We ran DFT (LDA) on tetragonal AgCu8 (I4/mmm) (remark: doubtful: it includes the strain energy of another functional's geometry) and found that its energy relative to the P-31m structure is -11.15 meV/atom.
When triclinic Ti2Mo8AlNi (P-1) is calculated with EAM (force field), the shear modulus (Hill average) is 86.73 GPa, the Young's modulus (Hill average) is 224.1 GPa, the Poisson's ratio (Hill average) is 0.292, the longitudinal speed of sound in a polycrystal is 5.942 km/s, the transverse speed of sound in a polycrystal is 3.221 km/s and the elastic Debye temperature is 427.3 K.
When rhombohedral Sc3GaO6 (R3) is calculated with evGW0@r2SCAN, the onset of strong absorption (10 per μm) is 7.364 eV, the reflectance at 589 nm is 10.04 %, the refractive index at 589 nm is 1.927, the extinction coefficient at 589 nm is 0.000, the refractive index at 193 nm is 2.310 and the extinction coefficient at 193 nm is 0.000.
We ran LDA (VWN) on B19 TiAu and found that its density of states within about 0.2 eV of the Fermi level is 1.216 states/eV per atom, its mean Fermi velocity is 2.584 10⁵ m/s, its spin polarisation near the Fermi level is 2.97 % and its largest spin moment on one atom is 0.363 μB. Experiment gives it an ordered moment of 0.15 μB (orthorhombic Pmma, for Ti, neutron diffraction).
When Sr2CoGe (R3m) (+2% uniaxial strain along [0001]) is calculated with DFT-PBEsol, the density of states within about 0.2 eV of the Fermi level is 1.020 states/eV per atom.
We ran OFR2 on tetragonal Ir3Co (I4/mmm) (+2% uniaxial strain along [001]) and found that its magnetic moment is 0.41 μB per atom.
When rhombohedral stannic sulfide (R-3m) is calculated with vdW-DF-cx, the volume is 23.3 Å³ per atom.
We ran optPBE-vdW on monoclinic CoIr2Si4 (C2/m) (on the lattice of CoIr2Ge4) and found that its magnetic moment is 0.05 μB per atom.